Calculated properties

| Compound | Space group | System | Method | Remark | Result | experiment |
|---|---|---|---|---|---|---|
| Ge$_2$MnTe$_4$ | R$\bar{3}$m, #166 | - | rev-vdW-DF2 | - | density of states N(E) averaged over approximately E$_F$ ± 0.2 eV 0.550 states/eV per atom; spin polarization near the Fermi level 10.96 %; maximum site-projected spin moment 3.171 μB | - |
| Kr | P63/mmc | - | r²SCAN+D3(BJ) | - | hole conductivity effective mass (directional harmonic mean) 2.257 m_e | - |
| Sr$_2$Au$_2$Bi | Immm, #71 | - | vdW-DF2 | doubtful: it includes the strain energy of another functional's geometry | enthalpy of formation -0.83 eV/atom | - |
| Cu$_2$MoSe$_4$ | Ama2, #40 | - | r²SCAN+rVV10 | - | enthalpy of formation -0.18 eV/atom | - |
| ordered In$_{0.5}$Ga$_{0.5}$P | P3m1, #156 | - | HSE06@PBE | - | calculated lowest direct bandgap 1.446 eV | In0.5Ga0.5P (alloy, F-43m): band gap = 1.9 eV (295 K) |
| CrTeBr | C2/m, #12 | - | HLE17 | - | net magnetization 1.00 μB per atom | - |
| Ba$_2$CoNaN | P4/mmm, #123 | - | PET-OMat-S (machine-learned potential) | - | bulk modulus B$_0$ 43 GPa | - |
| In$_2$Al$_6$Sb$_5$As$_3$ | P3m1, #156 | -1.5% biaxial strain in the (0001) plane | PBEsol+D3(BJ) | - | calculated energy gap 0.00 eV | - |
| Hf$_4$ZrSSe$_9$ | Cm, #8 | - | r²SCAN+D3(BJ) | - | enthalpy of formation -1.60 eV/atom | - |
| CsNa$_2$AsSe$_4$ | I$\bar{4}$2m, #121 | - | PET-OMat-S (machine-learned potential) | - | enthalpy of formation -0.75 eV/atom | - |
| MoGa | Pm$\bar{3}$m, #221 | - | r²SCAN | - | calculated density 9.238 g cm⁻³; mean nearest-neighbour (NN) spacing 2.684 Å; lattice parameter a 3.100 Å; d$_{min}$(Mo–any atom) 2.684 Å | - |
| TiVO$_4$ | I4$_1$md, #109 | +2% uniaxial strain along [100], other dimensions held | MGGAC | - | density of states N(E) averaged over approximately E$_F$ ± 0.4 eV 0.178 states/eV per atom; spin polarization near the Fermi level 99.93 %; maximum site-projected spin moment 1.158 μB | - |
| FeAlSn | I4mm | +2.25% biaxial strain in the (001) plane | LAK | doubtful | average in-plane stress (σ$_{xx}$ + σ$_{yy}$)/2 (tensile > 0) 1.092 GPa | - |
| spinel Si$_3$N$_4$ | - | -1.5% biaxial strain in the (111) plane | HSE | - | calculated lowest direct bandgap 4.793 eV; median optical excitation energy 12.50 eV; E$_{strain}$ 10.72 meV/atom; average in-plane stress (σ$_{xx}$ + σ$_{yy}$)/2 (tensile > 0) -14.12 GPa | unstrained Si3N4 (Fd-3m): band gap = 4.85 eV (powder, soft X-ray emission and absorption) |
| Co$_7$In | Fm$\bar{3}$m, #225 | - | GGA-PBEsol | doubtful | density of states N(E) averaged over approximately E$_F$ ± 0.2 eV 1.577 states/eV per atom | - |
| NaNdTa$_2$O$_6$ | Fm$\bar{3}$m, #225 | - | MACE-MPA-0 (machine-learned potential) | - | enthalpy of formation -2.82 eV/atom | - |
| SrC2 | C2/m | - | PET-OMAD-S (machine-learned potential) | - | cell volume per atom 18.7 Å³/atom | SrC2 (I4/mmm): volume = 19.09 Å³/atom (diffraction) |
| Mg$_6$Te$_5$Se | C2/m, #12 | - | vdW-DF2 | doubtful | hole conductivity effective mass (directional harmonic mean) 0.635 m_e | - |
| W$_2$MoS$_4$Te$_2$ | Cm, #8 | +1% uniaxial strain along [010] | rev-vdW-DF2 | - | cell volume per atom 20.5 Å³/atom | - |
| Hg5ZnSe5Te | P3 | +1% biaxial strain in the (0001) plane | HSE | - | calculated lowest direct bandgap 0.154 eV | - |
| ordered InP$_{0.25}$Sb$_{0.75}$ | R3m, #160 | - | PET-OMat-S (machine-learned potential) | - | enthalpy of formation -0.10 eV/atom | - |
| Hf$_3$ScP$_2$ | P$\bar{4}$m2, #115 | - | PET-OMat-S (machine-learned potential) | - | cell volume per atom 17.8 Å³/atom | - |
| Zr$_2$Cu$_3$AgGe$_4$ | C222, #21 | - | PET-OMAD-S (machine-learned potential) | without LO-TO splitting | highest Γ-point phonon frequency 301 cm⁻¹ | - |
| Mo$_3$Zn | Pm$\bar{3}$n, #223 | - | HISS | - | density of states N(E) averaged over approximately E$_F$ ± 0.2 eV 0.436 states/eV per atom; C11 436.5 GPa; C12 171.2 GPa | - |
| orthorhombic CaVO$_3$ | - | at 4 GPa | GGA-PBEsol | - | net magnetization 0.05 μB per atom | - |
| In | P6$_3$/mmc, #194 | - | LDA | - | cell volume per atom 24.5 Å³/atom | In (I4/mmm): volume = 26.14 Å³/atom (diffraction) |
| Cu2AuGaSe4 | I-42m | -1% biaxial strain in the (100) plane | GGA-PBEsol | - | cell volume per atom 21.9 Å³/atom | - |
| Ba$_5$YC$_6$ | C2/m, #12 | +0.75% uniaxial strain along [010] | optB88-vdW | - | density of states N(E) averaged over approximately E$_F$ ± 0.4 eV 1.100 states/eV per atom | - |
| Zr$_2$Te | Cmcm, #63 | +3% biaxial strain in the (010) plane, other dimensions held | HSEsol+SOC | - | density of states N(E) averaged over approximately E$_F$ ± 0.2 eV 0.449 states/eV per atom | - |
| ZnGa2S4 | P-3m1 | - | B1WC | - | calculated energy gap 1.72 eV | - |
| Rh$_8$Au | I4/mmm, #139 | -1% biaxial strain in the (001) plane | r²SCAN | - | density of states N(E) averaged over approximately E$_F$ ± 0.2 eV 1.522 states/eV per atom; average in-plane stress (σ$_{xx}$ + σ$_{yy}$)/2 (tensile > 0) -4.144 GPa | - |
| In$_3$Bi$_6$SbAs$_2$ | C2/m, #12 | - | r²SCAN | - | calculated density 8.714 g cm⁻³; mean nearest-neighbour (NN) spacing 3.038 Å; lattice parameter a 7.429 Å; lattice parameter b 12.96 Å; lattice constant c 7.817 Å; conventional unit cell angle β 108.7 degrees | - |